DFT results

BaAl2Si2 (Pnma), (010) surface, 4.3 Å film by revPBE (remark: doubtful: it includes the strain energy of another functional's geometry) → surface energy 0.76 J/m2
fluorite-type CoSi2 (Fm-3m), (110) surface, 15.0 Å film by DFT (PBEsol) → density of states within about 0.2 eV of the Fermi level 0.448 states/eV per atom
ZrVTeS7 (#1) by DFT (PBEsol) → mean distance from S to its 3 nearest neighbours 2.435 Å
Na6Cl5Br (#12), neutral antisite Br on the Cl sublattice (BrCl) (site 1 of 3), 36-atom cell, from the pure elements by SevenNet-l3i5 (machine-learned potential) → formation energy 0.43 eV
3R-MoSe2 (R3m), sheet, 1 layer by optB88-vdW → electron affinity 4.16 eV
Ti5VC6 (#12) by DFT (PBEsol) (remark: without LO-TO splitting) → highest zone-center phonon frequency 738 cm-1
silicon(IV) oxide (#155) by HSE06@PBE → theoretical smallest direct gap 7.384 eV; vs experiment: SiO2 (P42/mnm): optical gap = 8.75 eV (single crystal, 290 K, optical absorption threshold)
CaMn2P2 (P-3m1), (11-20) surface, 3.7 Å film by DFT (PBEsol) → mean distance to the nearest neighbour 2.344 Å, distance between the film's outermost nuclei 2.066 Å, shortest distance between two atoms 2.230 Å
Hf5NbC6 (#12) by DFT (PBE) → bulk modulus 252 GPa
CdHgZn3S5 (R3m) by SevenNet-0 (machine-learned potential) → elastic constant C44 16.21 GPa, Poisson's ratio (Hill average) 0.347, longitudinal speed of sound in a polycrystal 4.240 km/s, transverse speed of sound in a polycrystal 2.054 km/s, elastic Debye temperature 242.8 K
ScInN2 (P2/m), O substituting for N (site 3 of 4), 1 in 12 by DFT (PBEsol) → theoretical widest gap near the Fermi level 1.254 eV, theoretical gap between filled and empty levels 0.000 eV
In3AsSb2 (Imm2), (010) surface, 13.8 Å film by PBE0+D3(BJ) → ionization energy 5.27 eV
ordered Hf0.25Zr0.75S0.25Se1.75 (#156), neutral Se interstitial (Se_i), 36-atom cell by PBE+D3(BJ) → theoretical gap between filled and empty levels 0.140 eV
CdHgZnTe3 (010) surface (#44), 9.2 Å film by MACE-MPA-0 (machine-learned potential) → surface energy 0.14 J/m2
ordered SnS0.5Se1.5 (#164) by r2SCAN+D3(BJ) → lattice constant a 3.785 Å, lattice constant c 24.59 Å
GeSi2 (001) surface (#15), 16.2 Å film, hydrogen-capped by r2SCAN meta-GGA → theoretical smallest direct gap 0.978 eV